First-principles data

* tetragonal AgZn$_2$BO$_4$ in No. 121: TPSS theoretical direct band gap 1.333 eV
* monoclinic ThSe$_2$Cl$_2$ in No. 12: r2SCAN+rVV10 theoretical direct band gap 1.415 eV
* orthorhombic ordered Si$_{0.5}$Ge$_{0.5}$ in No. 44: HSE06 hybrid DFT theoretical direct band gap 0.885 eV
* trigonal AlBN$_2$ in No. 156, at a pressure of 4 GPa: GLLB-SC theoretical direct band gap 7.369 eV
* monoclinic AlGa$_2$P$_2$Sb in No. 8, (100) biaxial strain, ε = +1%: TPSSh theoretical direct band gap 1.506 eV
* γ-InSe in No. 160, -0.8% axial strain in the [11-20] direction: HSE06+D3(BJ) theoretical direct band gap 1.212 eV [experiment: unstrained InSe (rhombohedral, R3m): smallest direct gap 1.35 eV]
* tetragonal Zr$_2$N$_2$O in No. 139, +1.6% biaxial strain in (001), no Poisson relaxation: LAK theoretical direct band gap 2.443 eV
* monoclinic NaAlSe$_2$ in No. 15, (001) biaxial strain, ε = -1.6%: DFT (PBEsol) theoretical direct band gap 2.494 eV
* tetragonal Cs$_4$TlI$_4$Cl in No. 79, +0.8% axial strain in the [100] direction: DD-RSH-CAM theoretical direct band gap 6.177 eV
* cubic Ba$_4$PoTe$_3$ in No. 221: B3LYP theoretical direct band gap 2.655 eV
* fergusonite LaNbO$_4$, (010) biaxial strain, ε = -1%: r2SCANh theoretical direct band gap 5.273 eV [experiment: unstrained LaNbO4 (monoclinic fergusonite, C2/c): band gap 4.35 eV (powder, UV-vis diffuse reflectance)]
* tetragonal Ba$_2$MgTe$_2$I$_2$ in No. 139: TASK theoretical direct band gap 3.030 eV